Crystal, Symmetry, System, experimental value, Theory, Result
Mo4Al3, I4/mmm, "Ga substituting for Al (next to 8 Al and 6 Mo), 1 in 15", -, DFT-r2SCAN, unit cell dimension a 3.235 Å; c 20.46 Å; mean dopant-site bond length (CN = 14) 2.909 Å; per-atom volume change ΔV/V_0 -0.026 %
CaPdCuGa, R3m, -, -, DFT-r2SCAN, unit cell dimension a 4.301 Å; c 14.81 Å; crystal density 5.873 g/cm³; mean nearest-neighbour distance 2.604 Å; closest atom–atom distance 2.513 Å
strontium yttrium rhodium oxide (Sr3YRhO6), "R-3c, No. 167", "Eu replacing Y (Eu_Y), 1 out of 4", -, DFT-PBEsol, unit cell dimension a 9.701 Å; c 11.29 Å; mean dopant-site bond length (CN = 6) 2.321 Å; per-atom volume change ΔV/V_0 0.401 %
Sr2CoTeO6, P21/c, -, "a = 5.642 Å (295 K, X-ray and neutron powder diffraction, on the paper's own axes)", DFT-r2SCAN, unit cell dimension a 5.660 Å; b 5.622 Å; c 9.709 Å